First-principles data

PET-OMat-S (machine-learned potential) gives HfNb3N2 (P4mm) (remark: without LO-TO splitting) a highest optical phonon frequency at Γ of 607 cm^-1.
PBEsol predicts that Ca2TiSnO6 (Fm-3m) (remark: without LO-TO splitting) has a highest optical phonon frequency at Γ of 871 cm^-1.
rVV10 predicts that C28H30O2S2 (P-1) (remark: without LO-TO splitting) has a highest optical phonon frequency at Γ of 3110 cm^-1.
PET-OMat-S+D3(BJ) (machine-learned potential) predicts that BiSbSe2Te (R-3m) (remark: without LO-TO splitting) has a highest optical phonon frequency at Γ of 185 cm^-1. Measurements on BiSbSe2Te (alloy, R-3m) find a highest zone-centre phonon of 186.6 cm⁻¹ (5 K, Raman).
PET-OMat-S (machine-learned potential) predicts that SnMn2SeS2 (C2/m) (remark: not the ground state; without LO-TO splitting) has a highest optical phonon frequency at Γ of 330 cm^-1.
PET-OMat-S (machine-learned potential) predicts that palladium monotelluride (Fm-3m) (+1.5% biaxial strain in the (001) plane, other dimensions held) (remark: without LO-TO splitting) has a highest optical phonon frequency at Γ of 128 cm^-1.
PET-MAD-S 1.6 (machine-learned potential) predicts that Fr4HgP2 (R-3m) (remark: without LO-TO splitting) has a highest optical phonon frequency at Γ of 329 cm^-1.
PET-MAD-S 1.6 (machine-learned potential) predicts that RbAgBr3 (I4/m) (remark: without LO-TO splitting) has a highest optical phonon frequency at Γ of 197 cm^-1.